## Ca5Ag (C2/m)
r²SCAN+rVV10 results
remark: doubtful: it includes the strain energy of another functional's geometry
formation energy per atom: -0.06 eV atom⁻¹

## URuSn intermetallic (No. 189)
DFT (LDA) results
average DOS within approximately ±0.4 eV of the Fermi level: 1.994 states/eV per atom
electron spin polarization in an energy window around EF: 54.76 %
largest single-site spin moment (m_max): 1.307 Bohr magnetons

## Ba3SiO (Pnma), (001) surface, 3.7 Å film
DFT-HSE06 results
computed band gap: 0.28 eV
measured: bulk Ba3SiO (orthorhombic inverse perovskite, Pnma): band gap 0.62 eV (ceramic, 300 K, diffuse reflectance)

## Sc3RuCo2Sn3 intermetallic (No. 189), Bi dopant on a Sn site, 1 in every 9 substituted
DFT-r2SCAN results
ΔE_sub: 0.32 eV